We ran vdW-DF3-opt2 on As2Te2Se [R-3m] and found that its mass density is 6.07 g cm⁻³ and its E_compound − E_competing phases is -16 meV/atom.

When BiLa3S6 [P2_1/m] is calculated with DFT (r2SCAN), the K_0 is 73 GPa.

When In2SnTe [I-42d] is calculated with QSGW, the QSGW direct band gap is 0.32 eV.

We ran DFT (r2SCAN) on a (113)-oriented NbTa2 surface [Fmmm] and found that its surface formation energy is 2.4 J/m2.

When a (10-14)-oriented CHf2N surface [R-3m] is calculated with RPBE, the ΔE_O (RPBE) is 0.17 eV.

When YCu3Te3 [R-3] is calculated with HSE06 with spin-orbit coupling where it matters, at 300 K, the hole density-of-states effective mass (HSE06) is 0.28 m_e.

We ran vdW-DF3-opt2 on monoclinic GaTe and found that its exfoliation energy normalised by in-plane area is 17.2 meV/Å², its isolated-layer ionization energy IE (work function if metallic) is 5.205 eV, its net magnetic moment per unit area of a freestanding monolayer is 0 μB per nm², its theoretical monolayer E_g,dir − E_g is 0.00 eV and its theoretical bulk-to-monolayer band-gap widening is 0.75 eV.

When O5SV [P4/nmm] is calculated with hybrid DFT (HSE06) (remark: the magnetic order is undecided), the largest atomic magnetic moment is 0.70 Bohr magnetons, the μ_0M is 0.14 T and the lowest energy among non-FM spin configurations, referenced to FM is 0.0 meV per magnetic atom.

When Al18Mn8MoNi9 [C2/m] is calculated with DFT (r2SCAN), the atomic volume is 13 Å³/atom.

We ran r2SCAN, against HSE06's band edges on the Mg(i) defect in CdCu2GeS2Te2 [C2] and found that its position of the defect's donor level below E_CBM is 0.38 eV and its ionization energy of the deepest defect level, measured from the nearer band edge is 0.38 eV.

We ran r2SCAN+rVV10 on a (0001)-oriented BaBi2S4 surface [P-6] and found that its surface formation energy is 0.6 J/m2.

When CsCu3Te3 [Pm-3n] is calculated with DFT (r2SCAN), the atomic volume is 28 Å³/atom.

When Ba2Cd2Cu2S5 [C2/m] is calculated with DD-r2SCANH with spin-orbit coupling, the theoretical electronic band gap is 2.5 eV. In the lab, Ba2Cd2Cu2S5 (C2/m) shows a band gap of 2.21 eV (UV-vis diffuse reflectance).

We ran DFT (r2SCAN) on a neutral Zr vacancy in ZrSn2O6 [P-31m] (Zr-rich) and found that its formation energy is 17.9 eV.

We ran r2SCAN+rVV10 on AgCdInS3 [I-42d] and found that its magnetic moment per atom is 0.0 μB per atom.

We ran RPBE on NbNi6Sc [Pmm2] (remark: −1.95 eV and −1.72 eV on other faces) and found that its DFT-RPBE CO adsorption energy is -1.62 eV.

We ran DFT (r2SCAN) on the (132) surface of CaSc5Pd6 [Cmmm] and found that its surface formation energy is 1.2 J/m2.

When a (101)-oriented La4O2Si surface [I4/mmm] is calculated with DFT (r2SCAN), the work function φ is 2.7 eV.

When MnNb2 [I4/mmm] is calculated with DFT (r2SCAN), the average vacancy-set energy is 1.92 eV.

When K2Te2Zn [Ibam] is calculated with the study of doping limits (r2SCAN+rVV10, against HSE06's band edges), the n-type Fermi-level limit below E_C is 0.71 eV, the p-type Fermi-level pinning energy above the valence-band maximum is -0.04 eV and the higher of the two doping limits, each measured into the gap from its band edge is 0.71 eV.

We ran r2SCAN+rVV10 on GeTe3Zr3 [R3m] and found that its K_0 is 50 GPa.

We ran DFT (r2SCAN) on a (301)-oriented B2MoTi2 surface [P4/mbm] and found that its work function φ is 4.0 eV.

We ran r2SCAN+rVV10 on the S(i) defect in Bi2SrZn [I4/mmm] (remark: with the framework broken) and found that its S binding energy (one added atom) is 0.39 eV.

We ran DFT (r2SCAN) on a (101)-oriented ordered Hf0.5Ti2.5C2 surface [C2/m] (remark: on (101), next to Ti) and found that its H2O dissociated-state energy with the fragments next to each other (r2SCAN meta-GGA) is -4.46 eV.